Simulation summary

Formula, Symmetry, System, Theory, Remark, Result, expt.
VTa3Hf2C6, P-3m1, -, HSE06, -, density of states within about 0.4 eV of the Fermi level 0.244 states/eV per atom, -
InPS4, I-4, "ε = +1.5% along [001], all other strain components zero", HSE06, -, calculated band gap 3.55 eV, unstrained InPS4 (I-4): band gap 3.44 eV
3R-AlCuO2, -, -, r2SCAN, -, lowest optical phonon at the zone centre (negative if imaginary) 155.0 cm⁻¹; mean lattice thermal conductivity at 300 K 66.27 W/(m K); lattice thermal conductivity across the c axis at 300 K 59.53 W/(m K); lattice thermal conductivity along the c axis at 300 K 79.76 W/(m K); mean lattice thermal conductivity at 300 K with a single isotope of each element 67.23 W/(m K), "thermal conductivity 3.5 W/(m K) (delafossite, 298 K, bulk material), thermal conductivity 3.5 W/(m K) (delafossite, 298 K)"
HgPbS2, P3m1, -, SevenNet-0 (machine-learned potential), -, formation energy -0.27 eV per atom, -
Cs2TeBr4I2, C2/m, -, PET-OMAD-S+D3(BJ) (machine-learned potential), -, volume 35.3 Å³ per atom, -
Cd4SSe2Te, Pmm2, -, mBJ, -, calculated band gap 1.69 eV, -
RhCoNb10, C2/m, ε_biax = +3% in the (100) plane, r2SCAN, without LO-TO splitting, highest zone-center phonon frequency 243 cm⁻¹, -
Hg4OTe3, P3m1, -, HSE06, -, formation energy -0.10 eV per atom, -
In2Sb2S3Se3, R3m, -, HSE06+D3(BJ), -, formation energy -0.49 eV per atom, -
Ta3Mo2WB6, C2, -, r2SCAN, -, volume 10.8 Å³ per atom, -
PdTl2Cl3Br, Amm2, +0.8% axial strain in the [001] direction, r2SCAN, -, volume 31.9 Å³ per atom, -
Mn2Fe4Al3In3, I4/mmm, -, r2SCAN+rVV10, -, volume 15.0 Å³ per atom, -
CaSe2, I4/mcm, -, AM05, -, calculated smallest direct gap 1.657 eV, -
AlScSrTeSe3, Aem2, -, PET-OMAD-S (machine-learned potential), -, shear modulus (Hill average) 13.39 GPa; Young's modulus (Hill average) 34.80 GPa; Poisson's ratio (Hill average) 0.299; longitudinal speed of sound in a polycrystal 3.272 km/s; transverse speed of sound in a polycrystal 1.750 km/s; elastic Debye temperature 190.7 K, -
Au4Sc2YLaSi4, C2/m, -, PBEsol, -, volume 19.3 Å³ per atom, -
ordered Mg0.75Zn0.25O, P4/nmm, "biaxially strained by -2.25% in the (001) plane, cell otherwise fixed", PET-OMAD-S (machine-learned potential), -, "energy relative to the unstrained cell 12.93 meV/atom; mean in-plane stress, positive in tension -10.26 GPa", -
Al2MoTi3, P-3m1, -, HSE06, -, formation energy -0.44 eV per atom, -
PdRb2TeSe, Imm2, -, LDA, -, hole mass (harmonic mean over directions) 0.862 m_e, -
Hg3ZnSe2Te2, Amm2, -, MN15-L, -, calculated band gap 0.00 eV, -
Ti4GaC2S, P-6m2, -, AM05, -, volume 12.7 Å³ per atom, -
K2TeBr6, I4/m, -, B3PW91, -, calculated smallest direct gap 3.568 eV, -
GaAs, I4mm, -, PBEsol, without LO-TO splitting, highest zone-center phonon frequency 226 cm⁻¹, GaAs (F-43m): highest zone-centre phonon 267.5 cm⁻¹ (zone-centre TO phonon)
Ni2B, I4/mcm, -, MS-PBEl, -, density of states within about 0.2 eV of the Fermi level 0.591 states/eV per atom, -
ZnPdRhIn, F-43m, -, r2SCAN+rVV10, -, formation energy -0.53 eV per atom, -